Simulation summary

According to r2SCAN+rVV10, C<sub>14</sub>H<sub>18</sub>Br<sub>4</sub>GeN<sub>2</sub> (Cmce) has an average volume per atom of 11.1 Å³ per atom.
At the r2SCAN+rVV10 level, RbHfSe2F (P21/m) shows an average volume per atom of 26.2 Å³ per atom.
At the r2SCAN level, Zr<sub>2</sub>AuC (Cmcm) shows an average volume per atom of 16.6 Å³ per atom.
According to r2SCAN, Ca<sub>3</sub>Ir<sub>3</sub>Si<sub>8</sub> (F-43m) has an average volume per atom of 17.6 Å³ per atom.
At the r2SCAN+rVV10 level, RbY<sub>5</sub>Se<sub>8</sub> (C2/m) shows an average volume per atom of 29.9 Å³ per atom.
At the r2SCAN level, NbRh (Amm2) shows an average volume per atom of 15.8 Å³ per atom. As measured, NbRh (P4/mmm) has a volume of 15.38 Å³/atom (diffraction).
According to r2SCAN, NaZn<sub>4</sub>AsP<sub>2</sub> (R-3m) has an average volume per atom of 19.1 Å³ per atom.
According to r2SCAN+U+rVV10, CaMnSn<sub>2</sub>Br<sub>8</sub> (P2/m) has an average volume per atom of 31.7 Å³ per atom.
According to r2SCAN, YAu<sub>3</sub>Zn<sub>9</sub> (C2/m) has an average volume per atom of 16.3 Å³ per atom.
At the r2SCAN level, Y<sub>3</sub>MgRuIr<sub>2</sub>Zn<sub>2</sub> (Amm2) shows an average volume per atom of 19.3 Å³ per atom.
At the r2SCAN level, Mg<sub>6</sub>ZrSn (Amm2) shows an average volume per atom of 22.2 Å³ per atom.
According to r2SCAN, Sc3RuSi3 (Pnma) has an average volume per atom of 17.1 Å³ per atom.
According to r2SCAN+rVV10, Ag<sub>3</sub>Bi<sub>8</sub>S<sub>13</sub> (C2/m) has an average volume per atom of 24.0 Å³ per atom.
According to r2SCAN+rVV10, Ba<sub>4</sub>Sb<sub>3</sub> (I-43d) has an average volume per atom of 40.7 Å³ per atom.
At the r2SCAN+rVV10 level, BeGa<sub>2</sub>I<sub>4</sub> (Cm) shows an average volume per atom of 34.3 Å³ per atom.
According to r2SCAN+rVV10, RbHoSe<sub>4</sub> (P4/nbm) has an average volume per atom of 27.4 Å³ per atom.
At the r2SCAN level, Zr<sub>5</sub>Ge<sub>4</sub> (Pnma) shows an average volume per atom of 19.4 Å³ per atom.
At the r2SCAN level, Sr<sub>4</sub>Rh<sub>7</sub>P<sub>6</sub> (Im-3m) shows an average volume per atom of 17.8 Å³ per atom.
According to r2SCAN, YScZn (Pnma) has an average volume per atom of 23.1 Å³ per atom.
According to r2SCAN, RbAgInF<sub>6</sub> (C2) has an average volume per atom of 19.2 Å³ per atom.
At the r2SCAN+rVV10 level, C<sub>10</sub>H<sub>15</sub>Cl<sub>2</sub>CrO (P-1) shows an average volume per atom of 9.8 Å³ per atom.
At the r2SCAN level, BaYNi<sub>2</sub>P<sub>2</sub> (P-3m1) shows an average volume per atom of 19.3 Å³ per atom.
At the r2SCAN+U+rVV10 level, Rb2CuBr4 (P4/mmm) shows an average volume per atom of 36.0 Å³ per atom.
According to r2SCAN, Ta<sub>2</sub>VRu (P4/mmm) has an average volume per atom of 15.6 Å³ per atom.